compound  symmetry  case  functional  remark  result  experimental value
BaSrMo2O8  Pm  -  PET-OMAD-S (machine-learned potential)  -  average volume per atom 16.2 Å3/atom  -
Ga3BP3As  Amm2  -  PET-OMat-S (machine-learned potential)  -  average volume per atom 19.0 Å3/atom  -
Hf$_{2}$TiN  Immm, No. 71  -  PET-OMat-S (machine-learned potential)  -  lowest zone-center optical phonon frequency (negative if imaginary) 118.4 cm-1  -
4H-SiC  -  biaxial ε$_{∥}$ = +1.5%, (10-10) plane  r2SCAN meta-GGA  -  average volume per atom 10.6 Å3/atom  unstrained SiC (24-layer polytype, R3m): volume = 10.37 Å³/atom (diffraction)
VMnF$_{6}$  R-3, No. 148  -  PBEsol+DMFT  not the ground state  highest long-lived on-site d-electron moment in the paramagnetic (PM) phase 4.891 Bohr magnetons; largest equal-time local magnetic moment of any d shell 4.902 Bohr magnetons  -
AgInSe2  P3m1  -  DFT (PBEsol)  -  K$_{0}$ 51 GPa  AgInSe2 (chalcopyrite, I-42d): bulk modulus = 42 GPa
wurtzite-kesterite Cu$_{2}$ZnSiS$_{4}$  -  -  HSE12s  -  average volume per atom 18.5 Å3/atom  Cu2ZnSiS4 (Pmn21): volume = 18.26 Å³/atom (296 K, diffraction)
ordered Zn$_{0.5}$Cd$_{0.5}$Cu$_{2}$O$_{3}$  Pmm2, No. 25  -  r2SCAN meta-GGA  -  E$_{form}$ -0.89 eV per atom  -